Simulation summary

VPt2S4Te2 (C2/m, No. 12) by PBEsol+DMFT -> largest paramagnetic-state d-shell local moment at long times 1.599 Bohr magnetons, largest unscreened (instantaneous) d-shell local moment 2.240 Bohr magnetons, quasiparticle mass renormalization 2.656
ordered HfS0.75Se1.25 (Pm, No. 6), neutral Se-site vacancy (site 2 of 5), 24-atom cell by r2SCAN+D3(BJ) (remark: doubtful: the moment doesn't fit the electron count, so bands are partly filled on this k-mesh) -> total magnetization of the cell 1.751 Bohr magnetons, largest local magnetic moment (spin contribution) 0.254 Bohr magnetons
Sc3Zr3MnAs2 (P31m, No. 157), neutral Mn-on-As antisite defect, 27-atom cell by MVS -> average DOS within approximately ±0.4 eV of the Fermi level 0.865 states/eV per atom, degree of spin polarisation around E_F 14.70 %, total magnetization of the cell 6.459 Bohr magnetons, largest local magnetic moment (spin contribution) 3.637 Bohr magnetons
NbVO5(010) (P21/m, No. 11), 7.4 Å film by PBEsol+U -> conduction band minimum below the vacuum level 4.61 eV
Sn2Zr3Se8 (C2/m, No. 12) by PET-OMAD-S (machine-learned potential) -> E_form -1.00 eV per atom
YGa3 (Pm-3m, No. 221), neutral Y interstitial, 32-atom cell, Y-rich by r2SCAN (remark: doubtful) -> formation energy E_f -0.33 eV
Al4CO4 (Cmc21) by RS-DDH -> theoretical largest gap near E_F 6.426 eV, theoretical HOMO-LUMO energy gap ΔE_HL 6.426 eV
Ti2Co7, thin film exposing the (001) face, about 12 Å thick, with Ir for the outermost Co by PBEsol -> mean nearest-neighbour distance 2.384 Å, thickness t measured between outermost atomic centres 10.18 Å, separation between a replacement atom and the closest atom in the rest of the thin film 2.542 Å
Rb2K2HgP2 (R-3m), Al substituting for Hg, 1 in 4 by PBEsol (remark: doubtful: the moment doesn't fit the electron count, so bands are partly filled on this k-mesh) -> total magnetization of the cell 0.750 Bohr magnetons, largest local magnetic moment (spin contribution) 0.027 Bohr magnetons
calcium stannate (CaSnO3) (R-3, No. 148), Mn on the Sn site, 1 in 6 by r2SCAN -> theoretical largest gap near E_F 2.655 eV, theoretical HOMO-LUMO energy gap ΔE_HL 2.655 eV [experiment: undoped CaSnO3 (R-3): band gap = 4.4 eV (powder, optical absorption)]
Sn2TeSe6 (C2/m, No. 12) by r2SCAN+rVV10 (remark: doubtful: it includes the strain energy of another functional's geometry) -> E_form -0.30 eV per atom
orthorhombic perovskite strontium hafnate (Pnma, No. 62), In on the Hf site, 1 in 8 by HSE06 -> substitution energy E_sub 9.07 eV
Hf3ZrS5Te3 (Pm) by r2SCAN+D3(BJ) -> a 6.484 Å, b lattice parameter 3.754 Å, cell length c 12.67 Å
NbPd14Au (P4/mmm), neutral Au-on-Pd antisite (site 2 of 5), 32-atom cell, from the pure elements by MACE-MPA-0 (machine-learned potential) -> formation energy E_f -0.25 eV
Ni5Ga6 (Immm) by r2SCAN -> cell volume per atom 12.6 Å³/atom
La4Co2ZnCd2 (Pm) by MACE-MPA-0 (machine-learned potential) -> Debye temperature (elastic) 183.1 K
WCo3Al2(110) (P4/mmm, No. 123), 7.7 Å film by LDA -> average DOS within approximately ±0.2 eV of the Fermi level 0.860 states/eV per atom
wurtzite gallium arsenide, W on the Ga site, 1 in 24 by PBEsol (remark: doubtful: the moment doesn't fit the electron count, so bands are partly filled on this k-mesh) -> total magnetization of the cell 1.247 Bohr magnetons, largest local magnetic moment (spin contribution) 0.670 Bohr magnetons
SrPdNiSb2 (P4/nmm, No. 129) by r2SCAN -> average DOS within approximately ±0.2 eV of the Fermi level 0.491 states/eV per atom
delafossite CuInO2 (R-3m), Mn substituting for Cu, 1 in 7 by BEEF-vdW (remark: doubtful: the moment doesn't fit the electron count, so bands are partly filled on this k-mesh) -> total magnetization of the cell 4.891 Bohr magnetons, largest local magnetic moment (spin contribution) 4.208 Bohr magnetons
GdRu2B2 (Fddd) by PBEsol -> a 6.547 Å, b lattice parameter 8.886 Å, cell length c 9.723 Å, density ρ 8.948 g/cm³, mean nearest-neighbour distance 2.191 Å, closest atom–atom distance 2.044 Å
La10Sn3Sb3 (P-62m, No. 189), neutral La-site vacancy (next to 10 La, 3 Sb and 2 Sn), 32-atom cell, from the pure elements by MACE-MPA-0 (machine-learned potential) -> formation energy E_f 1.85 eV
NbCu2(11-20) (P6/mmm, No. 191), 8.5 Å film by HSE12s+SOC -> theoretical band gap 0.00 eV
InHBr(001) (C2/m, No. 12), 4.5 Å film by rev-vdW-DF2 -> ionization potential 5.63 eV